Zr [Fm-3m] by DFT-PBEsol -> density 6.809 g/cm^3, average nearest-neighbor distance ⟨dNN⟩ 3.157 angstrom, a-axis lattice constant 4.465 angstrom, average distance from the Zr site to its 12 nearest neighbors 3.157 angstrom; vs expt.: Zr (α, hcp, P63/mmc): density = 6.52 g/cm³ (293 K)
β-strontium disilicide by DFT-PBEsol -> density 3.604 g/cm^3, average nearest-neighbor distance ⟨dNN⟩ 2.601 angstrom, a-axis lattice constant 4.391 angstrom, lattice parameter c 13.74 angstrom, average distance from the Sr site to its 12 nearest neighbors 3.264 angstrom; vs expt.: density = 3.51 g/cm³ (α-ThSi2 type, high-pressure high-temperature synthesised form, X-ray diffraction), a = 4.429, c = 13.842 Å (diffraction)
rhombohedral NaNSiO [R3m] by DFT-r2SCAN -> density 2.060 g/cm^3, average nearest-neighbor distance ⟨dNN⟩ 1.772 angstrom, a-axis lattice constant 3.625 angstrom, lattice parameter c 17.23 angstrom, average distance from the Si site to its 2 nearest neighbors 1.559 angstrom
tetragonal rubidium sulfide RbS2 [I4/mmm] by DFT-PBEsol -> density 2.847 g/cm^3, average nearest-neighbor distance ⟨dNN⟩ 2.392 angstrom, a-axis lattice constant 4.572 angstrom, lattice parameter c 8.346 angstrom, first-shell ⟨d⟩ at the S site 2.001 angstrom
scheelite strontium tungstate [I41/a] by DFT-PBEsol -> density 6.407 g/cm^3, average nearest-neighbor distance ⟨dNN⟩ 1.925 angstrom, a-axis lattice constant 5.419 angstrom, lattice parameter c 11.85 angstrom, average distance from the Sr site to its 8 nearest neighbors 2.577 angstrom; vs expt.: density = 6.35 g/cm³ (scheelite, calculated from X-ray cell), a = 5.4 Å (tetragonal)
orthorhombic lutetium nickel carbide LuNiC2 [Amm2] by DFT-PBEsol -> density 9.568 g/cm^3, average nearest-neighbor distance ⟨dNN⟩ 1.800 angstrom, a-axis lattice constant 3.415 angstrom, unit-cell parameter b 4.455 angstrom, lattice parameter c 5.879 angstrom, average distance from the Lu site to its 14 nearest neighbors 2.697 angstrom; vs expt.: a = 3.451, b = 4.479, c = 5.986 Å (single crystal, 298 K, single-crystal XRD, on the paper's own axes)
Ti2RuAl [Fm-3m] by DFT-PBEsol -> density 6.244 g/cm^3, average nearest-neighbor distance ⟨dNN⟩ 2.684 angstrom, a-axis lattice constant 6.197 angstrom, average distance from the Ru site to its 12 nearest neighbors 2.822 angstrom
KCdBi [P4/nmm] by DFT-PBEsol -> density 6.054 g/cm^3, average nearest-neighbor distance ⟨dNN⟩ 3.213 angstrom, a-axis lattice constant 4.875 angstrom, lattice parameter c 8.322 angstrom, average distance from the Bi site to its 4 nearest neighbors 3.027 angstrom
pyrite-type osmium disulfide [Pa-3] by DFT-PBEsol -> density 9.576 g/cm^3, average nearest-neighbor distance ⟨dNN⟩ 2.281 angstrom, a-axis lattice constant 5.609 angstrom, average distance from the Os site to its 6 nearest neighbors 2.342 angstrom; vs expt.: density = 9.47 g/cm³ (cubic), a = 5.63 Å (C2 (pyrite type), diffraction)
tetragonal Ta2RhCu intermetallic [I4/mmm] by DFT-PBEsol -> density 14.68 g/cm^3, average nearest-neighbor distance ⟨dNN⟩ 2.754 angstrom, a-axis lattice constant 3.894 angstrom, lattice parameter c 7.881 angstrom, average distance from the Rh site to its 12 nearest neighbors 2.765 angstrom
rhombohedral InBAs2 [R3m] by DFT-PBEsol -> density 5.602 g/cm^3, average nearest-neighbor distance ⟨dNN⟩ 2.224 angstrom, a-axis lattice constant 3.799 angstrom, lattice parameter c 19.60 angstrom, average distance from the In site to its 4 nearest neighbors 2.550 angstrom
cubic TaMo intermetallic [Pm-3m] by DFT-PBEsol -> density 14.10 g/cm^3, average nearest-neighbor distance ⟨dNN⟩ 2.767 angstrom, a-axis lattice constant 3.195 angstrom, average distance from the Ta site to its 8 nearest neighbors 2.767 angstrom
cubic Pt6ZnSn intermetallic [Fm-3m] by DFT-PBEsol -> density 18.35 g/cm^3, average nearest-neighbor distance ⟨dNN⟩ 2.788 angstrom, a-axis lattice constant 7.886 angstrom, mean separation ⟨d⟩ between tin and its 12 closest neighbors 2.788 angstrom, mean separation ⟨d⟩ between zinc and its 12 closest neighbors 2.788 angstrom
zinc-blende ZnSe [F-43m], -1.5% biaxial strain in the (001) plane by DFT-PBEsol -> density 5.417 g/cm^3, average nearest-neighbor distance ⟨dNN⟩ 2.432 angstrom, shortest Se–neighbor distance in the first coordination shell 2.432 angstrom, distance from selenium to the furthest atom in its first coordination sphere 2.432 angstrom, relative change in the (001) interplanar spacing 1.795 %; vs expt.: unstrained ZnSe (F-43m): density = 5.16 g/cm³
cubic nickel diarsenide by DFT-PBEsol -> density 7.436 g/cm^3, average nearest-neighbor distance ⟨dNN⟩ 2.370 angstrom, a-axis lattice constant 5.711 angstrom, average distance from the As site to its 4 nearest neighbors 2.390 angstrom; vs expt.: density = 7.24 g/cm³ (pyrite, 298 K), a = 5.77 Å
tetragonal CoNiSn2 intermetallic [P4/mmm] by DFT-PBEsol -> density 9.711 g/cm^3, average nearest-neighbor distance ⟨dNN⟩ 2.696 angstrom, a-axis lattice constant 3.125 angstrom, lattice parameter c 6.218 angstrom, average distance from the Sn site to its 14 nearest neighbors 2.881 angstrom